formula; space group; theory; remark; result; lab value
ErP5O14; Pnma; HSE06; 4f levels left out; calculated Eg (direct) 7.66 eV; -
Be3MgS4; I-42m, #121; HSE06; -; "calculated Eg (direct) 4.06 eV; mass per unit volume 2.31 g cm⁻³; decomposition energy ΔEd (compound minus competing phases) 67 meV per atom"; -
AlBe2CuTe4; I-42m, #121; HSE06+D3; -; "calculated Eg (direct) 2.38 eV; calculated band gap with SOC 1.99 eV; mass per unit volume 5.42 g cm⁻³; decomposition energy ΔEd (compound minus competing phases) 21 meV per atom"; -
CrO5P; P4/n, #85; HSE06; -; calculated Eg (direct) 3.29 eV; -
Zr2CsN3; P-3m1, #164; HSE06; -; calculated Eg (direct) 2.73 eV; -
Bi2CdO4; C2/m; HSE06; -; "calculated Eg (direct) 3.32 eV; calculated band gap with SOC 3.09 eV"; -
K2SnS3; Pnma; HSE06; -; "calculated Eg (direct) 1.83 eV; calculated band gap with SOC 1.83 eV"; -
TiSrN2; P4/nmm, #129; HSE06; -; calculated Eg (direct) 1.96 eV; band gap 1.63 eV (polycrystal, optical absorption edge)
Al3Rb6H4F11; P4/mmm, #123; HSE06; -; "calculated Eg (direct) 3.89 eV; calculated band gap with SOC 3.89 eV"; -
Sr2HfO4; Pbca; HSE06; -; calculated Eg (direct) 5.74 eV; -
SnZrO3; P21/c, #14; HSE06; -; "calculated Eg (direct) 3.15 eV; calculated band gap with SOC 3.00 eV; mass per unit volume 6.02 g cm⁻³; decomposition energy ΔEd (compound minus competing phases) 44 meV per atom"; -
Ti3GaNdPb2SrO12; P1, #1; HSE06; 4f levels left out; "calculated Eg (direct) 3.46 eV; calculated band gap with SOC 3.30 eV"; -